Calculated properties

formula & space group & system & theory & remark & volume [Å³/atom] & measured \\
\hline
AgAu$_2$ & Cmcm & - & PET-MAD-S 1.6 (machine-learned potential) & - & 17.7 & - \\
L10 GaTi & P4/mmm & - & DFT-PBEsol & - & 15.1 & - \\
AuNiO2 & P-4m2 & +3.6% uniaxial strain along [110] & DFT-PBEsol & - & 11.9 & - \\
LiPtF6 & R-3 & +1.5% biaxial strain in the (0001) plane & PET-OMat-S (machine-learned potential) & - & 13.6 & - \\
AlMn$_2$Nb & Fm$\bar{3}$m & AFM, alternating (111) planes & DFT-PBE & - & 13.3 & - \\
InP (indium phosphide) & I4/mcm & - & DFT-r2SCAN & - & 21.0 & InP (F-43m): volume = 25.41 Å³/atom (diffraction) \\
NiPt & P3m1 & (11$\bar{2}$0)-plane biaxial strain: +0.8% & PET-OMat-S (machine-learned potential) & - & 13.6 & - \\
Fe$_8$Nb$_6$Zn$_{15}$ & Fm$\bar{3}$m & - & DFT-PBE & - & 14.7 & - \\
Cd$_2$SeTe$_3$Zn$_2$ & R3m & (0001)-plane biaxial strain: -1.2% & MACE-MPA-0 (machine-learned potential) & - & 31.0 & - \\
SnGeO4 & P2/c & -3.6% biaxial strain in the (100) plane & PET-OMAD-S (machine-learned potential) & - & 10.1 & - \\
BaO$_4$PtSr & I4mm & - & MACE-MPA-0 (machine-learned potential) & - & 15.4 & - \\
O$_6$Pb$_2$SbSc & I4/mmm & - & SevenNet-l3i5 (machine-learned potential) & - & 13.7 & - \\
ordered W$_{0.5}$Mo$_{0.5}$O$_3$ & P4/nmm & (001)-plane biaxial strain: -3% & PET-OMat-S (machine-learned potential) & - & 14.2 & - \\
rhombohedral tungsten disulfide & - & uniaxial strain ε = -0.8% along [11$\bar{2}$0] & PBE+D3(BJ) & - & 17.3 & unstrained WS2 (R3m): volume = 17.74 Å³/atom (diffraction) \\
AlGa3N2Sb2 & Cm & at 3 GPa & SevenNet-l3i5 (machine-learned potential) & doubtful: it relaxed to a cell whose proportions differ from the given one's by over 8% & 16.7 & - \\
CaFeLa$_2$O$_6$ & R$\bar{3}$ & - & DFT-PBEsol & - & 12.7 & - \\